At the r2SCAN+rVV10 level, KNbTe2 (P63/mmc) shows a shear modulus of 32 GPa and a Young's modulus of 79 GPa.

At the Boltzmann equation in PET-MAD, on a structure that the potential relaxed and DFT didn't level, PtHfO4 (Cmmm, orthorhombic) (temperature: 300) shows a mean lattice thermal conductivity at 300 K by the Boltzmann equation in a learned potential of 40.66 W/(m K), a lattice thermal conductivity in its best direction at 300 K by the Boltzmann equation in a learned potential of 62.10 W/(m K), a lattice thermal conductivity in its worst direction at 300 K by the Boltzmann equation in a learned potential of 25.68 W/(m K), a ratio of the best direction's lattice thermal conductivity to the worst's at 300 K by the Boltzmann equation in a learned potential of 2.42, a mean lattice thermal conductivity with one isotope of each element at 300 K by the Boltzmann equation in a learned potential of 41.03 W/(m K) and a mean width of the phonons, as a share of their frequency, at 300 K by the Boltzmann equation in a learned potential of 0.80 %.

According to HSE06 hybrid DFT, Lu6Hf2V5Re3B32 (Pm, monoclinic) has a density of 9.20 g/cm³ and an energy above competing phases of 21 meV/atom.

At the r2SCAN meta-GGA level, Co2P (Fm-3m) (spin-orbit: if heavy) shows a phonon-limited resistivity at 300 K along the best direction in r2SCAN, with any correction for spin-orbit coupling of 4.59 μΩ cm, a ratio of the highest to the lowest resistivity by direction in r2SCAN, with any correction for spin-orbit coupling of 1.00, a phonon-limited resistivity at 77 K by Ziman's formula in r2SCAN, with any correction for spin-orbit coupling of 0.41 μΩ cm, a rise of the phonon-limited resistivity with temperature at 300 K in r2SCAN, with any correction for spin-orbit coupling of 0.407 % per K, a Drude lifetime of the electrons at 300 K in r2SCAN, with any correction for spin-orbit coupling of 30.0 fs and a plasma energy in r2SCAN, with any correction for spin-orbit coupling of 5.96 eV.

According to r2SCAN meta-GGA, Cr3Si-type Mo3Pt has a shear modulus of 90 GPa and a Young's modulus of 244 GPa.

At the HSE06 hybrid DFT level, Cu2CdGeTeSe3 (Cm) shows a theoretical band gap of 0.8 eV.

According to r2SCAN meta-GGA, BaTiSi2O7 (P4/mbm, tetragonal) has a volume of 14 Å³/atom. As measured, BaTiSi2O7 (P-1) has a volume of 13.37 Å³/atom (295 K, diffraction).

At the r2SCAN+U level, Ni4MnO5 (I4/m, tetragonal) shows a formation energy of -1.4 eV/atom.

At the r2SCAN meta-GGA level, the (221) surface of Ti3InO (Pm-3m) shows a work function of 3.9 eV.

According to r2SCAN+rVV10, MgIn2N2 (R-3m, rhombohedral) (temperature: 300, grain: 20) has a lattice thermal conductivity in its best direction at 300 K by the Boltzmann equation in r2SCAN of 11.17 W/(m K), a mean lattice thermal conductivity with one isotope of each element at 300 K by the Boltzmann equation in r2SCAN of 11.00 W/(m K), a share of the heat-carrying phonons' scattering that is by four-phonon collisions at 300 K by the Boltzmann equation in r2SCAN of 6.0 %, a free path beyond which half of the heat is carried at 300 K by the Boltzmann equation in r2SCAN of 39.4 nm, a lattice thermal conductivity along a at 300 K by the Boltzmann equation in r2SCAN of 11.17 W/(m K) and a lattice thermal conductivity along b at 300 K by the Boltzmann equation in r2SCAN of 11.17 W/(m K).

According to Boltzmann equation in r2SCAN+U, VBO4 (I-4, tetragonal) (temperature: 300, grain: 20) has a mean width of the phonons, as a share of their frequency, at 300 K by the Boltzmann equation in r2SCAN+U of 9.11 %.

According to r2SCAN+rVV10, LiZr2Rh2CuSn2 (R3m) has a net magnetic moment of 0.0 μB/atom.